With DFT (PBEsol), we obtain for In4NP2As (P-4m2) (Pmm2 order with 57% unlike pairs) an atomic volume of 23.1 Å³/atom. With rev-vdW-DF2, we obtain for VMo₂PtTe₈ (P2/m, no. 10) an atomic volume of 25.9 Å³/atom. Calculations on NaIn2GaI4 (P2/m) with DFT (PBEsol) yield an atomic volume of 36.3 Å³/atom. With DFT (PBEsol), we obtain for SnSi₆C₂Ge₅ (R3m, no. 160) (at 3 GPa) an atomic volume of 18.2 Å³/atom. With vdW-DF, we obtain for ordered NiGe₀.₅Si₀.₅ (P2₁, no. 4) (remark: doubtful: it relaxed to a cell whose proportions differ from the given one's by over 8%) an atomic volume of 13.7 Å³/atom. With PET-OMat-S (machine-learned potential), we obtain for NaLiWO₄ (I4̄, no. 82) an atomic volume of 17.0 Å³/atom. Calculations on CoSCl (C2/m) with r2SCAN+rVV10 yield an atomic volume of 17.5 Å³/atom. With SevenNet-l3i5 (machine-learned potential), we obtain for ordered Zr₀.₇₅Ti₀.₂₅Sb (P3m1, no. 156) an atomic volume of 24.2 Å³/atom. In the lab, PbHfS3 (Pnma) shows a volume of 23.40 Å³/atom (diffraction). Calculations on PbHfS3 (R3c) with r2SCAN meta-GGA yield an atomic volume of 23.8 Å³/atom. With DFT (PBEsol), we obtain for AlMoN₂ (P3̄m1, no. 164) an atomic volume of 9.1 Å³/atom. In experiments on NaNbO3 (Pm-3m), the volume is 12.24 Å³/atom (diffraction). Calculations on cubic perovskite sodium niobium oxide with AFQMC yield an atomic volume of 12.2 Å³/atom. With BEEF-vdW, we obtain for MoNbSe₂Te₂ (P3m1, no. 156) an atomic volume of 24.8 Å³/atom. Calculations on Nb₂Mo₅ (R3̄m, no. 166) with DFT (PBEsol) yield an atomic volume of 15.9 Å³/atom. With MACE-MPA-0 (machine-learned potential), we obtain for MoSi4C5 (R3m) (-1% biaxial strain in the (0001) plane) an atomic volume of 10.8 Å³/atom. With PET-OMAD-S (machine-learned potential), we obtain for RbMgAs (P4/nmm, no. 129) an atomic volume of 28.1 Å³/atom. In experiments on unstrained IrSn (P63/mmc), the volume is 19.05 Å³/atom (diffraction). With PET-OMAD-S (machine-learned potential), we obtain for NiAs-type IrSn (P6₃/mmc, no. 194) (+0.75% biaxial strain in the (11-20) plane) an atomic volume of 19.2 Å³/atom. Experiment gives PtS (P42/mmc) a volume of 18.36 Å³/atom (diffraction). With WC, we obtain for PtS (P42/mmc) an atomic volume of 18.4 Å³/atom. When C4Cl4S3 (P-1) is measured, the volume is 21.18 Å³/atom (180 K, diffraction). With HSE06+D3, we obtain for C₄Cl₄S₃ (P1̄, no. 2) an atomic volume of 22.6 Å³/atom. With HSE06 hybrid DFT, we obtain for FeSbSe (P2₁/c, no. 14) (-2.4% biaxial strain in the (001) plane) an atomic volume of 16.9 Å³/atom. Calculations on Nb2MoIr (Fm-3m) with HSE06 hybrid DFT yield an atomic volume of 16.1 Å³/atom. With CHGNet 0.3.0 (machine-learned potential), we obtain for orthorhombic barium metasilicate (-2.4% biaxial strain in the (100) plane) an atomic volume of 16.3 Å³/atom. With r2SCAN+SOC, we obtain for Rb₄ZrTiSb₄ (I222, no. 23) an atomic volume of 42.5 Å³/atom. Calculations on Hg2Pb3SnS6 (P3m1) with r2SCAN meta-GGA yield an atomic volume of 24.3 Å³/atom. Calculations on In₂HfSiO₇ (Cm, no. 8) (-0.8% uniaxial strain along [001]) with HSE06 hybrid DFT yield an atomic volume of 13.5 Å³/atom. With DFT (PBEsol), we obtain for Ta₂MoO₈ (Cmm2, no. 35) (+1.6% biaxial strain in the (100) plane) an atomic volume of 14.1 Å³/atom. Calculations on ZrWO₄ (I4₁/amd, no. 141) with SevenNet-0 (machine-learned potential) yield an atomic volume of 11.2 Å³/atom. With DFT (PBEsol), we obtain for Ti10ON (P-1) (+1% uniaxial strain along [001]) an atomic volume of 14.6 Å³/atom. Experiment gives unstrained MoB2 (P6/mmm) a volume of 8.14 Å³/atom (diffraction). With r2SCAN+D3(BJ), we obtain for alpha-MoB2 (P6/mmm) (-3% biaxial strain in the (11-20) plane) an atomic volume of 8.3 Å³/atom. With PET-OMat-S (machine-learned potential), we obtain for TiFePb (Cmcm, no. 63) an atomic volume of 17.4 Å³/atom. With HSE06+D3, we obtain for C4H12Si (Pnma) (at 4 GPa) an atomic volume of 7.3 Å³/atom. With r2SCAN meta-GGA, we obtain for MgCd₂Zn₃Te₆ (Cm, no. 8) (-2.25% biaxial strain in the (010) plane) an atomic volume of 30.8 Å³/atom. In experiments on ZnPo (F-43m), the volume is 31.39 Å³/atom (diffraction). Calculations on rock salt zinc polonide with r2SCAN+SOC yield an atomic volume of 26.4 Å³/atom.